DFT (r2SCAN) predicts that Ag2Mg3Ca (space group P6/mmm, hexagonal) has a mean atomic volume of 22.9 A^3/atom.
DFT (r2SCAN) gives Ca2LaVN4 (space group Pmn21) a mean atomic volume of 16.6 A^3/atom.
DFT (r2SCAN) gives TaMn2Na3S6 (space group C2/m, monoclinic) a mean atomic volume of 19.4 A^3/atom.
DFT (r2SCAN) gives Nb4C2AsS (space group P-6m2, hexagonal) a mean atomic volume of 14.1 A^3/atom.
r2SCAN+rVV10 predicts that KLuMgTe3 (space group Cmcm) has a mean atomic volume of 33.0 A^3/atom.
DFT (r2SCAN) gives Ga2Au2La (space group I4/mmm, tetragonal) a mean atomic volume of 21.1 A^3/atom.
DFT (r2SCAN) gives Ce3Rh3Si2 (space group Pnma) a mean atomic volume of 20.6 A^3/atom.
DFT (r2SCAN) gives Al2MnY6 (space group P-62m, hexagonal) a mean atomic volume of 27.6 A^3/atom.
DFT (r2SCAN) gives Ru (ruthenium) (space group Fmm2, orthorhombic) a mean atomic volume of 13.7 A^3/atom. When Ru (P63/mmc) is measured, the volume is 13.55 Å³/atom (diffraction).
r2SCAN+U predicts that Np3Ba4LiO12 (space group R-3, rhombohedral) has a mean atomic volume of 16.4 A^3/atom.
DFT (r2SCAN) gives Al8Fe4Mg (space group I4/mmm, tetragonal) a mean atomic volume of 14.3 A^3/atom.
DFT (r2SCAN) predicts that Mg4Sc5La (space group P4/mmm, tetragonal) has a mean atomic volume of 24.9 A^3/atom.
DFT (r2SCAN) predicts that CoMn2CrN (space group P4/mmm, tetragonal) has a mean atomic volume of 12.1 A^3/atom.
DFT (r2SCAN) predicts that AuZrB (space group Cmcm, orthorhombic) has a mean atomic volume of 14.4 A^3/atom.
r2SCAN+U gives NiEu2O4 (space group I4/mmm, tetragonal) a mean atomic volume of 12.3 A^3/atom.
DFT (r2SCAN) predicts that AlRuNiSc (space group F-43m, cubic) has a mean atomic volume of 14.1 A^3/atom.